HfSiO4 (space group I-4m2), under biaxial strain of -1.5% in the (001) plane by LDA → static dielectric constant 10.9 [measured: unstrained HfSiO4 (I41/amd): static permittivity = 9.71 (powder, LCR meter at 1 MHz)]
Ti2Si3C5 (space group P3m1) by PBEsol (remark: doubtful) → static dielectric constant 18.1
β-Si3N4 (space group P63/m), -0.75% biaxial strain in the (0001) plane by PBE → static dielectric constant 8.2 [measured: unstrained Si3N4 (β, P63/m): static permittivity = 7.9 (ceramic, 298 K)]
calcite-type GaBO3 by PBEsol → static dielectric constant 10.6
α-NaCoO2, +3% axial strain along [1-100] at fixed cross-section by PBEsol (remark: doubtful) → static dielectric constant 11.7
InGaMgO4 (space group R3m) by PBE → static dielectric constant 10.3
ZrCl4 (space group P2/c), uniaxial strain ∥ [100]: -2.4% by PBE+D3(BJ) → static dielectric constant 6.1
1T-HfS2 (space group P-3m1), +3% biaxial strain in the (0001) plane by PBE+D3(BJ) → static dielectric constant 31.3 [measured: unstrained HfS2 (CdI2 type, P-3m1): static permittivity = 20.5 (in the basal plane, 298 K, from oscillator fit to reflectance, infrared reflectance)]
ordered Mg0.5Zn0.5O (space group P3m1), under biaxial strain of +0.8% in the (0001) plane by PBE → static dielectric constant 8.0
YAlN2 (space group P3m1) by PBEsol → static dielectric constant 12.4
GeSi2N4 (space group Imma) by PBEsol → static dielectric constant 14.1
ordered AlAs0.5P0.5 (space group P3m1), under biaxial strain of +1.5% in the (10-10) plane by PBE → static dielectric constant 11.2
InGa2P3 (space group Imm2), under 2 GPa pressure by PBEsol → static dielectric constant 13.0
Mg3ZnO4 (space group P-43m), -1.5% biaxial strain in the (001) plane by PBE → static dielectric constant 6.7
smithsonite (ZnCO3) (space group R-3c), under 20 GPa pressure by PBEsol → static dielectric constant 9.0 [measured: ZnCO3 (R-3c) at ambient pressure: static permittivity = 9.58 (powder, coaxial line at 900 MHz)]
rock-salt SrTe (space group Fm-3m), -1% uniaxial strain along [111] by PBE → static dielectric constant 11.8
ZnSe (space group P4/nmm), +3% biaxial strain in the (001) plane, other dimensions held by PBE+D3(BJ) (remark: doubtful) → static dielectric constant 13.9 [measured: unstrained ZnSe (F-43m): static permittivity = 9.1 (clamped)]
BeZnS2 (space group I-42d) by PBE → static dielectric constant 8.6
Cs2IBr (space group Fm-3m), -0.8% biaxial strain in the (001) plane by PBEsol → static dielectric constant 8.3
ordered Ga0.5Al0.5P (space group P-4m2), (110) biaxial strain, ε∥ = +2.4%, ε⊥ = 0 by PBEsol → static dielectric constant 12.1
rutile-type CaBr2, uniaxial strain ∥ [110]: -1% by PBEsol → static dielectric constant 7.6
K3Mo2O7I (space group P6_3/mmc), keeping the K3Mo2O7Br lattice by PBEsol → static dielectric constant 9.1
ordered Sc0.5Ga0.5N (space group P3m1), keeping the ScInN2 lattice by PBE → static dielectric constant 17.4
CaF2 (space group Fm-3m), (001) biaxial strain, ε∥ = +2%, ε⊥ = 0 by PBE → static dielectric constant 9.7 [measured: unstrained CaF2 (fluorite, Fm-3m): static permittivity = 6.81 (at 1 MHz)]